Simulation summary

formula; symmetry; case; method; remark; result; experiment
AlGaCu2O4; No. 164; -; HSEsol; -; "calculated widest gap near the Fermi level 2.849 eV; calculated gap between filled and empty levels 2.849 eV"; CuAl0.5Ga0.5O2 (alloy, R-3m): band gap 2.84 eV (optical absorption)
Sn4Pt (001) surface; No. 68; film 9.6 angstroms in thickness; DFT-LDA; -; work function 4.60 eV; Sn4Pt (orthorhombic Sn4Pt, Ccce): work function 4.7 eV (film, (010) face, photoemission secondary electron cut-off)
Cd2SeS; No. 31; -; PET-OMat-S (machine-learned potential); -; energy of formation -0.63 eV/atom; -
SnSi3Ge4; No. 156; neutral vacant silicon site (Va_{Si}) (site 3 of 3), periodic cell with 32 atoms; DFT-LDA; -; "mean outward shift of the defect site's first shell of neighbours -0.256 Å; largest shift of a host atom 0.523 Å"; -
NbTiO4 (100) surface; No. 119; film 5.9 angstroms in thickness; HSEsol; -; largest spin moment on one atom 0.216 μB; -
B1 tantalum carbide; -; -; DFT (PBE); -; "lattice constant a 4.476 Å; density 14.29 g/cm³; mean distance to the nearest neighbour 2.238 Å; mean distance from C to its 6 nearest neighbours 2.238 Å"; a = 4.455 Å (B1 (NaCl), MC_x), density 14.65 g/cm³ (NaCl type, X-ray)
ferroelectric lithium niobate (11-20) surface; -; film 10.3 angstroms in thickness; DFT-LDA; -; electron affinity 4.16 eV; LiNbO3 (R3c): electron affinity 1.5 eV
AlMgB4; No. 71; -; PET-OMat-S (machine-learned potential); -; energy of formation -0.10 eV/atom; -
SnSi2Ge3; No. 156; substitutional vanadium impurity at the tin site, substitution level 1/4; DFT (PBEsol); -; "lattice constant a 4.007 Å; lattice constant c 10.02 Å; mean distance from the doped site to its 4 nearest neighbours 2.414 Å; change in volume per atom -2.193 %"; -
sphalerite zinc selenide (110) surface; -; film 17.9 angstroms in thickness; MS2; -; electron affinity 3.83 eV; electron affinity 4.12 eV ((110) face, photoemission ionisation energy minus band gap)
MgCaS2; No. 166; substitutional copper impurity at the magnesium site (Cu_{Mg}), substitution level 1/7; DFT (PBE); -; "net spin moment of the cell 1 μB; largest spin moment on one atom 0.419 μB"; -
HfLa2BaO6; -; thin (001)-oriented layer, thickness: approx. 9 Å, indexing: ordered cell, substitution: Bi for outermost La; r²SCAN+rVV10; -; electron affinity 2.33 eV; -
AgGaAsBr; Cc; (010) surface, 12.5 Å film; WC; -; electron affinity 3.96 eV; -
WMoN2; P-3m1; (10-10) surface, 7.3 Å film; DFT-LDA; doubtful: it includes the strain energy of another functional's geometry; surface energy 2.61 J/m2; -
Al3In; No. 194; -; AM05; doubtful; density of states within about 0.2 eV of the Fermi level 0.384 states/eV per atom; -
Sb2S3; R-3m; Cl substituting for S (6-fold site), under -0.5% of biaxial strain in the (0001) plane, 1 in 21; PBE+D3(BJ); -; "lattice constant a 3.859 Å; lattice constant c 27.67 Å; mean distance from the doped site to its 6 nearest neighbours 2.997 Å; change in volume per atom 1.206 %"; -
TiHfGe2Si2 (110) surface; No. 22; film 10.9 angstroms in thickness; DFT (PBE); -; density of states within about 0.2 eV of the Fermi level 0.501 states/eV per atom; -
MoS2 (molybdenum disulfide); -; neutral vacant molybdenum site (Va_{Mo}) in a sheet, S-rich limit, 36-atom supercell; SevenNet-0 (machine-learned potential); -; defect formation energy 2.40 eV; -
3R-molybdenum diselenide; No. 160; -; r²SCAN+rVV10; -; calculated smallest direct gap 1.640 eV; MoSe2 (2H, P63/mmc): smallest direct gap 1.69 eV (single crystal, 77 K, A exciton series limit, E perpendicular to c, exciton absorption series)
w-BN; P63mc; (10-10) surface, 8.8 Å film; DFT (PBEsol); -; ionization energy 6.41 eV; -
AlGaInN3; No. 156; neutral vacant aluminum site (Va_{Al}) (site 2 of 2), 36-atom supercell, elemental reference states; DFT (PBE); -; defect formation energy 7.96 eV; -
Ge2STe; No. 6; neutral germanium-on-sulfur antisite defect (Ge_{S}), 32-atom supercell, elemental reference states; DFT-LDA; doubtful; defect formation energy 1.52 eV; -
BaO2; Pnma; neutral O vacancy (site 1 of 2), 24-atom cell; DFT (r2SCAN); -; "mean outward shift of the defect site's first shell of neighbours -1.107 Å; largest shift of a host atom 1.123 Å"; -
wurtzite mercury sulfide; -; substitutional indium impurity at the mercury site (In_{Hg}), substitution level 1/18; DFT (r2SCAN); doubtful: it includes the strain energy of another functional's geometry; substitution energy -0.92 eV; -